Crystal & Symmetry & Case & measured & Method & Remark & Result \\
\hline
ordered In₀.₈Ga₀.₂N & I4̄ & - & - & DFT (PBEsol) & - & Voigt–Reuss–Hill shear modulus 60.17 GPa; Young's modulus (Voigt–Reuss–Hill average) 158.5 GPa; C11 208.7 GPa; C12 101.4 GPa; C13 122.1 GPa; C33 189.1 GPa \\
Al3B3N3SbP2 & P31m & - & - & PBEsol+D3(BJ) & - & average volume per atom 12.0 Å3/atom \\
BaLaTi₂N₅ & P4/mmm & +1.5% strain applied along the [001] axis & - & PET-OMat-S (machine-learned potential) & - & average volume per atom 14.6 Å3/atom \\
MgPb₂SnS₄ & C2/m & - & - & DFT (PBEsol) & - & compression modulus 61 GPa \\
LaV₂O₆ & C2/m & +3% biaxial strain in (010), no Poisson relaxation & - & DFT (PBEsol) & - & average nearest-neighbour interatomic distance 1.818 Å; minimum first-shell coordination distance d_min of V 1.648 Å; maximum distance from V to its first-shell neighbors 1.962 Å \\
MgZr₂ScRu₂ & I4/mmm & - & - & DFT (PBEsol) & - & average DOS within approximately ±0.4 eV of the Fermi level 0.645 states/eV per atom; energy relative to the ordered I4mm structure -12.25 meV per atom \\
MnFeSi₂ & P4/mmm & - & - & PET-OMat-S (machine-learned potential) & - & formation energy from the elements -0.44 eV per atom \\
Ge₃O₄ & Pbam & - & - & r2SCAN meta-GGA & - & compression modulus 78 GPa \\
ZrTa2VS8 & P2/m & - & - & DFT-LDA & - & net spin moment 0.13 μB/atom \\
molybdenum & Fd3̄m & - & Mo (Im-3m): volume = 15.58 Å³/atom (diffraction) & BEEF-vdW & - & average volume per atom 16.5 Å3/atom \\
cotunnite-type magnesium hydride & - & - & MgH2 (P42/mnm): bulk modulus = 43 GPa (give or take 2, at room temperature) & DFT (PBEsol) & - & compression modulus 66 GPa \\
Ta₃WTi₂C₆ & P3̄m1 & -1% strain applied along the [112̄0] axis & - & r2SCAN+rVV10 & - & computed band-gap energy 0.00 eV \\
HgZn4S3Se2 & Imm2 & - & - & r2SCAN+SOC & - & computed direct band gap 1.288 eV \\
Mg₂ZrAu & I4/mmm & - & - & EAM (force field) & doubtful: it relaxed to a cell whose proportions differ from the given one's by over 8% & lowest zone-centre optic mode frequency (negative when imaginary) 58.05 cm^-1 \\
CBr₄N₂S₃ & Pna2₁ & external pressure of 1 GPa & - & HSE06+D3(BJ) & - & computed direct band gap 2.209 eV \\
Co₃PtAl₄ & Pmmm & in the Ru₃PtAl₄ lattice & - & HSE06 hybrid DFT & - & net spin moment 0.45 μB/atom \\
Nb₂SnReSe₈ & Cm & +1.5% strain applied along the [010] axis & - & rev-vdW-DF2 & - & computed band-gap energy 0.00 eV \\
Pd₃SeS₅ & R3 & - & - & HSE06+D3(BJ) & doubtful: it includes the strain energy of another functional's geometry & formation energy from the elements -0.28 eV per atom \\
HfTi₂S₄Se₂ & P3̄m1 & - & - & r2SCAN+D3(BJ) & doubtful: the gap is so narrow that the bands may be crossed or inverted & computed direct band gap 0.376 eV \\
C14 YOs2 & P63/mmc & +2.4% biaxial strain in the (0001) plane & - & r2SCAN meta-GGA & - & average DOS within approximately ±0.4 eV of the Fermi level 0.935 states/eV per atom; ⟨σ∥⟩ (tension positive) 4.798 GPa \\
C10H9N3 & P-1 & at 0.5 GPa & - & r2SCAN+D3(BJ) & - & computed direct band gap 2.796 eV \\
Ti4HfSiN2 & P-6m2 & - & - & BEEF-vdW & - & formation energy from the elements -1.02 eV per atom \\
CaHfN2O8 & P-3 & - & - & MACE-MPA-0 (machine-learned potential) & - & formation energy from the elements -1.40 eV per atom \\
Mg₅Cu₃ & Cmmm & - & - & DFT-LDA & - & computed band-gap energy 0.00 eV \\
Ba₂SrSb₂ & P3̄m1 & - & - & EV93 & - & direction-averaged hole mass mh (harmonic mean) 0.335 mₑ \\
Hf₂TiSiO₈ & Cmm2 & - & - & HSE06 hybrid DFT & - & computed direct band gap 3.744 eV \\
COS & R3m & - & - & r2SCAN+D3(BJ) & - & average volume per atom 20.8 Å3/atom \\
Al2Se3S2 & Cm & - & - & mBEEF & - & direction-averaged hole mass mh (harmonic mean) 0.461 mₑ \\
Nb2ZrGeO8 & I-42m & - & - & r2SCAN meta-GGA & - & ρ 6.238 g/cm^3; average nearest-neighbour interatomic distance 1.928 Å; lattice constant a 4.948 Å; cell length c 10.38 Å; ⟨d⟩ from the Nb site to its 4 NNs 2.010 Å \\
SrCdS₂O₈ & R3̄ & in the SrMgS₂O₈ lattice & - & r2SCAN meta-GGA & - & average nearest-neighbour interatomic distance 1.641 Å; ⟨d⟩ from the Cd site to its 6 NNs 2.272 Å \\
Mg₃Pt₂Cd₂ & R3̄m & - & - & DFT (PBEsol) & - & formation energy from the elements -0.47 eV per atom \\
MgZnCu₂N & P4/mmm & - & - & DFT (PBEsol) & - & reflectivity R(λ = 589 nm) 53.90 %; index of refraction at 589 nm 2.221; absorption index k at 589 nm 2.983; index of refraction at 193 nm 1.082; absorption index k at 193 nm 1.635 \\